{"compound": "SbAsO4", "space_group": "I41/a", "method": "rev-vdW-DF2", "V/N [Å³/atom]": 12.3, "measured": "SbAsO4 (P21/m): volume = 14.65 Å³/atom (diffraction)"}
{"compound": "Au5In", "space_group": "R32", "method": "BEEF-vdW", "heat of formation [eV per atom]": -0.07}